DFT results

According to DFT (PBEsol), Nb2VN3 (Immm) (external pressure of 3 GPa) has an a of 3.019 Å, a lattice parameter b of 4.295 Å, a length of lattice vector c of 9.073 Å, a crystal density of 7.868 g/cm³ and a nearest-neighbor distance averaged over all atoms of 2.109 Å.
Experimentally, CuTaN2 (R-3m) has a = 3.136, c = 17.438 Å (293 K, diffraction). According to r2SCAN meta-GGA, delafossite CuTaN2 has an a of 3.143 Å, a length of lattice vector c of 17.43 Å, a crystal density of 9.105 g/cm³, a nearest-neighbor distance averaged over all atoms of 1.912 Å, a shortest Cu nearest-neighbour distance of 1.850 Å and a maximum distance from Cu to its first-shell neighbors of 1.850 Å.
According to DFT-LDA, Ge7Si (R3) has an a of 9.659 Å, a length of lattice vector c of 5.932 Å, a crystal density of 5.577 g/cm³ and a nearest-neighbor distance averaged over all atoms of 2.414 Å.
At the PBE+D3(BJ) level, W3ReSe8 (P-6m2) (external pressure of 3 GPa) shows an a of 3.235 Å, a length of lattice vector c of 24.81 Å, a crystal density of 10.11 g/cm³, a nearest-neighbor distance averaged over all atoms of 2.521 Å, a shortest Se nearest-neighbour distance of 2.519 Å and a maximum distance from Se to its first-shell neighbors of 2.523 Å.